Simulation summary

| formula | symmetry | case | observed | functional | mean atomic volume [Å^3/atom] |
|---|---|---|---|---|---|
| Ba2CdPb7 | P-4m2 | - | - | mBEEF | 35.6 |
| oxide argyrodite Li6PO5Br | - | under biaxial strain of +0.5% in the (001) plane | - | DFT-HSE06 | 11.0 |
| tetragonal Al2GeS | I-42d | at a pressure of 4 GPa | - | optB88-vdW | 21.2 |
| monoclinic CeIrCoSi2 | C2 | - | - | DFT-PBEsol | 15.7 |
| tetragonal Al8Pb | I4/mmm | - | - | PBEsol+D3(BJ) | 17.3 |
| Heusler Co2FeSi | - | - | - | PET-OMat-S (machine-learned potential) | 11.1 |
| trigonal Cr2Al | P-3m1 | uud state | - | OFR2 | 12.0 |
| rhombohedral SiP | R-3m | - | SiP (Cmc21): volume = 20.64 Å³/atom (293 K, diffraction) | rev-vdW-DF2 | 20.3 |
| tetragonal NaLaSn2O6 | P4/mmm | - | - | DFT-PBEsol | 13.1 |
| monoclinic CuBSSe | Cc | under biaxial strain of -0.8% in the (100) plane | - | DFT-r2SCAN | 15.2 |
| In3GaTeS3 | Pm | - | - | DFT-r2SCAN | 26.1 |
| tetragonal W5Ta | P4/mmm | under biaxial strain of +1% in the (001) plane | - | EAM (force field) | 16.3 |